DFT results

Q: What does HSE03 give for Zr₂AuAg (No. 65)?
A: The calculated VBM–CBM gap is 0.00 eV.

Q: What does HSE06 give for Cd₄HgS₄Te (No. 44) (-1% (001) biaxial strain)?
A: The calculated VBM–CBM gap is 1.00 eV.

Q: What does PBEsol give for La₂O₃ (No. 12)?
A: The calculated VBM–CBM gap is 3.77 eV.
Measurements on La2O3 (P-3m1) find a band gap of 6.0 eV.

Q: What does HSE06 give for Cd5Se3Te2 (R3m) (+1.5% uniaxial strain along [0001])?
A: The calculated VBM–CBM gap is 0.92 eV.
Experiment gives CdSe0.6Te0.4 (hexagonal, P63mc) a band gap of 1.55 eV (film, optical absorption).